r2SCANh run on rock salt lithium fluoride finished: polycrystalline shear modulus G = 59.1 GPa, Young's modulus (isotropic average) = 142 GPa, effective isotropic Poisson ratio = 0.201, single-crystal elastic constant C11 = 142 GPa, single-crystal elastic constant C12 = 47.7 GPa, single-crystal elastic constant C13 = 47.7 GPa; vs measured: shear modulus 45 GPa, Young's modulus 110 GPa, Poisson's ratio 0.216 (rock salt, 295 K, adiabatic, Hill average from single-crystal constants, ultrasonic pulse), C11 112 GPa (cubic, single crystal, 298 K), C12 47.67 GPa (NaCl type, single crystal, 298 K, adiabatic)
optB86b-vdW run on rock salt tantalum(IV) carbide finished: polycrystalline shear modulus G = 224 GPa, Young's modulus (isotropic average) = 550 GPa, effective isotropic Poisson ratio = 0.227, single-crystal elastic constant C11 = 756 GPa, single-crystal elastic constant C12 = 125 GPa, single-crystal elastic constant C13 = 125 GPa; vs measured: shear modulus 221 GPa, Young's modulus 487 GPa (nanoindentation), Poisson's ratio 0.24 (face centered cubic), C11 550 GPa (B1, single crystal, neutron data), C12 150 GPa (B1, single crystal, neutron data)
GGA-PBE run on zinc-blende InP (space group F-43m) finished: polycrystalline shear modulus G = 31.2 GPa, Young's modulus (isotropic average) = 79.7 GPa, effective isotropic Poisson ratio = 0.277, single-crystal elastic constant C11 = 86.8 GPa, single-crystal elastic constant C12 = 45.8 GPa, single-crystal elastic constant C13 = 45.8 GPa; vs measured: shear modulus 34 GPa, Young's modulus 95 GPa (polycrystal), Poisson's ratio 0.36, C11 102.2 GPa (single crystal, 298 K), C12 56 GPa
r2SCAN+D4 run on matlockite-type strontium chloride fluoride finished: polycrystalline shear modulus G = 28.4 GPa, Young's modulus (isotropic average) = 72.8 GPa, effective isotropic Poisson ratio = 0.282, single-crystal elastic constant C11 = 96.4 GPa, single-crystal elastic constant C12 = 29.5 GPa, single-crystal elastic constant C13 = 42.8 GPa; vs measured: C11 93.8 GPa (ultrasonic and Brillouin scattering), C12 29.6 GPa (ultrasonic and Brillouin scattering)
HSE run on Rh (space group Fm-3m) finished: polycrystalline shear modulus G = 174 GPa, Young's modulus (isotropic average) = 437 GPa, effective isotropic Poisson ratio = 0.253, single-crystal elastic constant C11 = 475 GPa, single-crystal elastic constant C12 = 205 GPa, single-crystal elastic constant C13 = 205 GPa; vs measured: shear modulus 147 GPa (fcc), Young's modulus 378 GPa (fcc, 293 K, dynamic), Poisson's ratio 0.27, C11 413 GPa (fcc, 300 K), C12 194 GPa (fcc, 300 K)
revTPSS run on orthorhombic bismuth zinc oxyborate (space group Pba2) finished: polycrystalline shear modulus G = 44.8 GPa, Young's modulus (isotropic average) = 117 GPa, effective isotropic Poisson ratio = 0.303, single-crystal elastic constant C11 = 165 GPa, single-crystal elastic constant C12 = 65.8 GPa, single-crystal elastic constant C13 = 69.3 GPa
LAK run on crocoite (lead(II) chromate) finished: polycrystalline shear modulus G = 18.1 GPa, Young's modulus (isotropic average) = 48.6 GPa, effective isotropic Poisson ratio = 0.341, single-crystal elastic constant C11 = 106 GPa, single-crystal elastic constant C12 = 31.2 GPa, single-crystal elastic constant C13 = 32.2 GPa
r2SCAN+D4 run on skutterudite LaRu4P12 finished: polycrystalline shear modulus G = 112 GPa, Young's modulus (isotropic average) = 278 GPa, effective isotropic Poisson ratio = 0.240, single-crystal elastic constant C11 = 323 GPa, single-crystal elastic constant C12 = 106 GPa, single-crystal elastic constant C13 = 106 GPa
r²SCAN run on Ta4AlC3 (space group P63/mmc) finished: polycrystalline shear modulus G = 157 GPa, Young's modulus (isotropic average) = 391 GPa, effective isotropic Poisson ratio = 0.243, single-crystal elastic constant C12 = 143 GPa, single-crystal elastic constant C13 = 144 GPa, single-crystal elastic constant C33 = 445 GPa; vs measured: shear modulus 132 GPa, Young's modulus 324 GPa, Poisson's ratio 0.23 (β)
rev-vdW-DF2 run on hcp thulium finished: polycrystalline shear modulus G = 31.8 GPa, Young's modulus (isotropic average) = 78.2 GPa, effective isotropic Poisson ratio = 0.230, single-crystal elastic constant C11 = 90.7 GPa, single-crystal elastic constant C12 = 27.9 GPa, single-crystal elastic constant C13 = 25.2 GPa; vs measured: shear modulus 30.4 GPa, Young's modulus 75.5 GPa (hcp), Poisson's ratio 0.213 (hcp, 300 K), C11 92.5 GPa (ultrasonic velocities at room temperature), C12 33.5 GPa (ultrasonic velocities at room temperature)
revPBE+D3 run on Cr3Si-type V3Ge finished: polycrystalline shear modulus G = 59.2 GPa, Young's modulus (isotropic average) = 162 GPa, effective isotropic Poisson ratio = 0.371, single-crystal elastic constant C11 = 282 GPa, single-crystal elastic constant C12 = 175 GPa, single-crystal elastic constant C13 = 175 GPa; vs measured: C11 296.6 GPa (single crystal, 300 K, ultrasonic pulse technique), C12 108.2 GPa (A15, single crystal, 298 K)
PBE+D3 run on orthorhombic calcium zirconium trioxide (space group Pnma) finished: polycrystalline shear modulus G = 89.1 GPa, Young's modulus (isotropic average) = 224 GPa, effective isotropic Poisson ratio = 0.260, single-crystal elastic constant C11 = 298 GPa, single-crystal elastic constant C12 = 87.1 GPa, single-crystal elastic constant C13 = 114 GPa; vs measured: Young's modulus 180 GPa (ceramic)
r2SCAN+D4 run on B2 MgAg (space group Pm-3m) finished: polycrystalline shear modulus G = 33.3 GPa, Young's modulus (isotropic average) = 86.8 GPa, effective isotropic Poisson ratio = 0.302, single-crystal elastic constant C11 = 93.0 GPa, single-crystal elastic constant C12 = 63.2 GPa, single-crystal elastic constant C13 = 63.2 GPa; vs measured: C11 84 GPa (B2, single crystal, 298 K), C12 56.35 GPa (single crystal, 300 K, ultrasonic pulse-echo)
HSE06+D3 run on rutile manganous fluoride (space group P4_2/mnm) (remark: D3 may have made this false) finished: polycrystalline shear modulus G = 30.2 GPa, Young's modulus (isotropic average) = 82.1 GPa, effective isotropic Poisson ratio = 0.358, single-crystal elastic constant C11 = 109 GPa, single-crystal elastic constant C12 = 89.7 GPa, single-crystal elastic constant C13 = 77.5 GPa; vs measured: shear modulus 29.99 GPa (rutile, 293 K, Hill average of single-crystal constants, pulse ultrasonic), Poisson's ratio 0.343 (rutile, 298 K, Hill average from single-crystal elastic constants, resonance), C11 100.2 GPa (rutile, single crystal, resonance frequency), C12 82 GPa (single crystal, 200 K, ultrasonic velocity), C13 70.9 GPa (295 K, average of earlier room-temperature measurements)
GGA-PBEsol run on Ti2InC MAX phase finished: polycrystalline shear modulus G = 105 GPa, Young's modulus (isotropic average) = 252 GPa, effective isotropic Poisson ratio = 0.199, single-crystal elastic constant C11 = 305 GPa, single-crystal elastic constant C12 = 73.1 GPa, single-crystal elastic constant C13 = 60.6 GPa
r2SCAN+D3 run on greenockite (cadmium monosulfide) finished: polycrystalline shear modulus G = 16.2 GPa, Young's modulus (isotropic average) = 44.8 GPa, effective isotropic Poisson ratio = 0.381, single-crystal elastic constant C11 = 85.7 GPa, single-crystal elastic constant C12 = 54.9 GPa, single-crystal elastic constant C13 = 47.3 GPa; vs measured: shear modulus 15 GPa (hexagonal, 293 K, polycrystal average from single-crystal data), Young's modulus 42 GPa, Poisson's ratio 0.38 (hexagonal, 293 K, polycrystal average from single-crystal data), C11 90.7 GPa, C12 55.4 GPa (greenockite, single crystal), C13 51 GPa
AM05 run on CsCl-type LaAg (space group Pm-3m) finished: polycrystalline shear modulus G = 14.9 GPa, Young's modulus (isotropic average) = 41.1 GPa, effective isotropic Poisson ratio = 0.376, single-crystal elastic constant C11 = 65.3 GPa, single-crystal elastic constant C12 = 50.3 GPa, single-crystal elastic constant C13 = 50.3 GPa; vs measured: C11 60.3 GPa (270 K, elastic constant measurement), C12 43.2 GPa (270 K, elastic constant measurement)
optB86b-vdW run on chalcopyrite zinc tin diarsenide finished: polycrystalline shear modulus G = 30.9 GPa, Young's modulus (isotropic average) = 78.5 GPa, effective isotropic Poisson ratio = 0.271, single-crystal elastic constant C11 = 83.4 GPa, single-crystal elastic constant C12 = 44.0 GPa, single-crystal elastic constant C13 = 43.5 GPa; vs measured: Young's modulus 98 GPa
BLYP run on cubic GaV4S8 finished: polycrystalline shear modulus G = 39.3 GPa, Young's modulus (isotropic average) = 96.1 GPa, effective isotropic Poisson ratio = 0.223, single-crystal elastic constant C11 = 99.9 GPa, single-crystal elastic constant C12 = 36.7 GPa, single-crystal elastic constant C13 = 36.7 GPa
r2SCAN+D4 run on cubic Tm-Zn compound TmZn (space group Pm-3m) finished: polycrystalline shear modulus G = 42.2 GPa, Young's modulus (isotropic average) = 106 GPa, effective isotropic Poisson ratio = 0.260, single-crystal elastic constant C11 = 109 GPa, single-crystal elastic constant C12 = 56.3 GPa, single-crystal elastic constant C13 = 56.3 GPa; vs measured: shear modulus 38.1 GPa (single crystal, 300 K, Hill average of measured single-crystal elastic constants), Young's modulus 97 GPa (single crystal, 300 K, Hill average of measured single-crystal elastic constants), Poisson's ratio 0.27 (single crystal, 300 K, Hill average of measured single-crystal elastic constants), C11 103 GPa (300 K), C12 55.2 GPa (at 300 K)
PBE0 run on sursassite (Mn2Al3Si3O11(OH)3) finished: polycrystalline shear modulus G = 81.8 GPa, Young's modulus (isotropic average) = 205 GPa, effective isotropic Poisson ratio = 0.255, single-crystal elastic constant C11 = 221 GPa, single-crystal elastic constant C12 = 90.6 GPa, single-crystal elastic constant C13 = 83.4 GPa
vdW-DF3-opt2 run on pyrite FeS2 (space group Pa-3) finished: polycrystalline shear modulus G = 142 GPa, Young's modulus (isotropic average) = 332 GPa, effective isotropic Poisson ratio = 0.167, single-crystal elastic constant C11 = 420 GPa, single-crystal elastic constant C12 = 38.8 GPa, single-crystal elastic constant C13 = 38.8 GPa; vs measured: shear modulus 125.7 GPa (pyrite, 298 K, Voigt-Reuss-Hill average), Young's modulus 286.8 GPa (pyrite, 298 K, average value), Poisson's ratio 0.15 (pyrite), C11 362 GPa (pyrite, single crystal), C12 32 GPa (single crystal, x-ray thermal diffuse scattering)
r2SCAN+D3 run on rock salt caesium hydride (space group Fm-3m) finished: polycrystalline shear modulus G = 6.87 GPa, Young's modulus (isotropic average) = 16.8 GPa, effective isotropic Poisson ratio = 0.224, single-crystal elastic constant C11 = 26.9 GPa, single-crystal elastic constant C12 = 1.8 GPa, single-crystal elastic constant C13 = 1.8 GPa
rVV10 run on LiLuF4 (space group I41/a) finished: polycrystalline shear modulus G = 33.8 GPa, Young's modulus (isotropic average) = 90.0 GPa, effective isotropic Poisson ratio = 0.332, single-crystal elastic constant C11 = 130 GPa, single-crystal elastic constant C12 = 58.4 GPa, single-crystal elastic constant C13 = 66.0 GPa
AM05 run on antifluorite sodium monosulfide finished: polycrystalline shear modulus G = 18.0 GPa, Young's modulus (isotropic average) = 44.3 GPa, effective isotropic Poisson ratio = 0.231, single-crystal elastic constant C11 = 53.4 GPa, single-crystal elastic constant C12 = 14.6 GPa, single-crystal elastic constant C13 = 14.6 GPa; vs measured: C11 81.4 GPa (antifluorite), C12 33.4 GPa (antifluorite)
AM05 run on chalcopyrite CdGeAs2 (space group I-42d) finished: polycrystalline shear modulus G = 29.6 GPa, Young's modulus (isotropic average) = 75.9 GPa, effective isotropic Poisson ratio = 0.281, single-crystal elastic constant C11 = 87.2 GPa, single-crystal elastic constant C12 = 44.0 GPa, single-crystal elastic constant C13 = 45.3 GPa; vs measured: shear modulus 29.5 GPa, Young's modulus 74 GPa, Poisson's ratio 0.32, C11 94.5 GPa (tetragonal, single crystal, 298 K), C12 59.6 GPa (tetragonal, single crystal, 298 K), C13 59.7 GPa (chalcopyrite, single crystal, 290 K, ultrasonic wave velocity)
PBE+D3 run on rock-salt HfN (space group Fm-3m) finished: polycrystalline shear modulus G = 161 GPa, Young's modulus (isotropic average) = 405 GPa, effective isotropic Poisson ratio = 0.257, single-crystal elastic constant C11 = 617 GPa, single-crystal elastic constant C12 = 108 GPa, single-crystal elastic constant C13 = 108 GPa; vs measured: shear modulus 202 GPa (cubic), Young's modulus 464 GPa (NaCl type), Poisson's ratio 0.25 (cubic), C11 679 GPa (295 K, neutron scattering), C12 119 GPa (295 K, neutron scattering)
revPBE+D3 run on tetragonal terbium orthovanadate (space group I4_1/amd) finished: polycrystalline shear modulus G = 48.3 GPa, Young's modulus (isotropic average) = 129 GPa, effective isotropic Poisson ratio = 0.337, single-crystal elastic constant C11 = 244 GPa, single-crystal elastic constant C12 = 45.2 GPa, single-crystal elastic constant C13 = 82.1 GPa; vs measured: C11 240 GPa, C12 55 GPa
HSE06+D3 run on zinc-blende GaAs (space group F-43m) finished: polycrystalline shear modulus G = 49.8 GPa, Young's modulus (isotropic average) = 124 GPa, effective isotropic Poisson ratio = 0.241, single-crystal elastic constant C11 = 125 GPa, single-crystal elastic constant C12 = 57.0 GPa, single-crystal elastic constant C13 = 57.0 GPa; vs measured: shear modulus 46.6 GPa, Young's modulus 118 GPa, Poisson's ratio 0.24, C11 118.8 GPa (zinc blende), C12 53.72 GPa (zincblende, single crystal, 298 K, adiabatic)
B3LYP run on orthorhombic potassium cyanide (space group Pmmn) finished: polycrystalline shear modulus G = 5.36 GPa, Young's modulus (isotropic average) = 14.4 GPa, effective isotropic Poisson ratio = 0.343
RPBE run on tetragonal cobaltous fluoride (space group P4_2/mnm) finished: polycrystalline shear modulus G = 21.9 GPa, Young's modulus (isotropic average) = 60.4 GPa, effective isotropic Poisson ratio = 0.381, single-crystal elastic constant C11 = 88.2 GPa, single-crystal elastic constant C12 = 82.7 GPa, single-crystal elastic constant C13 = 69.3 GPa; vs measured: shear modulus 39.22 GPa (rutile, 298 K, Hill average from single-crystal elastic constants, resonance), Poisson's ratio 0.347 (rutile, 298 K, Hill average from single-crystal elastic constants, ultrasonic pulse)
r²SCAN run on fcc Ca (space group Fm-3m) finished: polycrystalline shear modulus G = 8.99 GPa, Young's modulus (isotropic average) = 23.1 GPa, effective isotropic Poisson ratio = 0.283, single-crystal elastic constant C11 = 22.5 GPa, single-crystal elastic constant C12 = 15.3 GPa, single-crystal elastic constant C13 = 15.3 GPa; vs measured: shear modulus 7.4 GPa (fcc), Young's modulus 20 GPa (fcc), Poisson's ratio 0.31 (polycrystal, 295 K), C11 27 GPa, C12 18.22 GPa (inelastic neutron scattering)